First-principles data

crystal & space group & system & lab value & method & remark & result \\
\hline
orthorhombic Sn$_3$Au$_6$In$_2$Sr$_4$Ge$_5$ & Fmm2, orthorhombic & - & - & MS1 & - & calculated VBM–CBM gap 0.00 eV \\
monoclinic NiRhSi$_3$Ge & P2$_1$/m, monoclinic & - & - & PBEsol & - & volume per atom 14.5 Å3/atom \\
rhombohedral TaAl$_2$KO$_6$ & R-3, rhombohedral & - & - & BEEF-vdW & doubtful & directionally averaged hole effective mass (harmonic mean) 2.546 m_0 \\
PdTeO3 & P21/m & +1% biaxial strain in the (001) plane & - & r²SCAN+rVV10 & - & volume per atom 15.2 Å3/atom \\
tetragonal Al$_5$Mn$_2$Mo & I4/mmm, tetragonal & under uniaxial strain of -4.5% in the [100] direction & - & HSE06 & - & magnetic moment 0.85 Bohr magnetons per atom \\
MgC2 & P42/mnm & +1.5% biaxial strain in the (110) plane & - & HSE06 & doubtful & directionally averaged hole effective mass (harmonic mean) 1.443 m_0 \\
tetragonal SnGa$_4$Zn$_3$Sr$_2$ & P-4m2, tetragonal & - & - & PET-MAD-S 1.6 (machine-learned potential) & - & C$_{11}$ 88.13 GPa; C$_{12}$ 27.06 GPa; C$_{13}$ 37.55 GPa; C$_{33}$ 94.57 GPa; C$_{44}$ -21.82 GPa \\
trigonal Ga$_2$SiGeO$_6$ & P31m, trigonal & at 6 GPa & - & PBEsol & - & directionally averaged hole effective mass (harmonic mean) 0.941 m_0 \\
defect chalcopyrite CdAl2Te4 & I-4 & - & - & GLLB-SC & - & effective mass of electrons 0.21 m_0 \\
Co4Ni & Immm & +0.8% biaxial strain in the (100) plane & - & PBEsol & - & volume per atom 10.5 Å3/atom \\
monoclinic Pd$_7$Mn$_3$ & C2/m, monoclinic & spin-polarized, FM & - & r2SCAN & doubtful: it includes the strain energy of another functional's geometry & formation energy from the elements -0.40 eV per atom \\
monoclinic Bi$_2$Sc$_4$La$_2$S & Cm, monoclinic & - & - & MACE-MPA-0 (machine-learned potential) & - & frequency of the lowest Γ-point optical mode (negative values denote imaginary frequencies) 46.43 cm-1 \\
cubic CoV$_3$ & Pm-3n, cubic & under uniaxial strain of -3% in the [001] direction, other dimensions fixed & - & TASK & - & density of states N(E) averaged over approximately E$_F$ ± 0.2 eV 0.595 states/eV per atom \\
tetragonal Mo2B & I4/mcm & -3% biaxial strain in the (100) plane & - & mBEEF & doubtful: the k-mesh, or the interpolation on it, may be too coarse & density of states N(E) averaged over approximately E$_F$ ± 0.2 eV 0.637 states/eV per atom \\
PbCd3SeTe3 & Pmm2 & - & - & LDA & - & calculated E$_g$^dir 1.368 eV \\
In2Te & Fmm2 & - & - & vdW-DF3-opt1 & - & density of states N(E) averaged over approximately E$_F$ ± 0.2 eV 0.302 states/eV per atom; Fermi velocity averaged over the Fermi surface 6.713 10⁵ m/s \\
trigonal AlGeS$_3$ & P-31m, trigonal & with the lattice vectors of InGeS$_3$ & - & rev-vdW-DF2 & doubtful: a control may not isolate what it is meant to, or may not be quite as described & C$_{44}$ 4.23 GPa \\
orthorhombic Ni$_7$PtCoFe$_3$ & Pmmm, orthorhombic & +0.5% isotropic strain within the (001) plane & - & MACE-MPA-0 (machine-learned potential) & - & volume per atom 11.7 Å3/atom \\
rhombohedral Ta$_2$WVC$_4$ & R-3m, rhombohedral & - & - & MACE-MPA-0 (machine-learned potential) & - & formation energy from the elements -0.37 eV per atom \\
Nb2Ti3V4 & P-3m1 & -1% biaxial strain in the (0001) plane & - & MS-B86bl & - & density of states N(E) averaged over approximately E$_F$ ± 0.2 eV 1.298 states/eV per atom \\
rhombohedral Ni$_2$Co$_2$PdSi$_{10}$ & R3m, rhombohedral & at 3 GPa & - & r2SCAN & - & density of states N(E) averaged over approximately E$_F$ ± 0.4 eV 0.200 states/eV per atom \\
cubic ScY$_3$S$_4$ & Pm-3m, cubic & - & - & r2SCAN & - & density of states N(E) averaged over approximately E$_F$ ± 0.4 eV 0.467 states/eV per atom \\
tetragonal TaNb$_4$C$_5$ & I4/m, tetragonal & - & - & PET-OMat-S (machine-learned potential) & - & formation energy from the elements -0.55 eV per atom \\
trigonal Cr$_2$InScO$_8$ & P-3m1, trigonal & - & - & LDA+U & - & calculated VBM–CBM gap 1.61 eV \\
tetragonal AlGa$_2$MgCa & I-4m2, tetragonal & - & - & MACE-MPA-0 (machine-learned potential) & - & polycrystalline shear modulus in the Voigt-Reuss-Hill approximation 28.92 GPa; modulus of elasticity (Hill average) 72.48 GPa; C$_{11}$ 79.99 GPa; C$_{12}$ 30.99 GPa; C$_{13}$ 31.80 GPa; C$_{33}$ 92.29 GPa \\
Ni & - & +1.5% isotropic strain within the (110) plane & unstrained Ni (Fm-3m): saturation moment per atom 0.62 μB (experimental value quoted from the CRC Handbook) & PBEsol+SOC & - & magnetic moment 0.61 Bohr magnetons per atom \\
monoclinic Co$_2$Fe$_3$Mn$_2$ & Cm, monoclinic & - & - & PET-OMat-S (machine-learned potential) & - & polycrystalline shear modulus in the Voigt-Reuss-Hill approximation 78.76 GPa; modulus of elasticity (Hill average) 203.8 GPa; ν$_{VRH}$ 0.293; longitudinal wave velocity of the polycrystalline aggregate 5.691 km/s; polycrystalline shear wave velocity 3.076 km/s; Debye temperature derived from elastic moduli 456.0 K \\
rhombohedral RhRbS$_2$ & R3m, rhombohedral & with the lattice vectors of CsRhS$_2$ & - & PET-OMAD-S (machine-learned potential) & - & K$_0$ 53 GPa \\
SnV2S6 & C2/m & spins ferromagnetic & - & HSE06+D3(BJ) & - & largest local spin magnetic moment μ$_{spin}$ 1.277 μB \\
orthorhombic C$_8$O$_4$Se$_2$ & Pca2$_1$, orthorhombic & - & - & TASK & - & effective mass of electrons 3.39 m_0 \\
Ti3WAl2 & P4/mmm & - & - & r2SCAN & - & cell parameter a 3.239 Å; cell parameter along the c axis 9.218 Å; theoretical density 6.549 g/cm3; average nearest-neighbor distance ⟨d$_{NN}$⟩ 2.744 Å \\
trigonal Nb$_6$Mg$_3$O$_{11}$ & P-3m1, trigonal & - & volume 11.80 Å³/atom (diffraction) & PBEsol & - & volume per atom 11.7 Å3/atom \\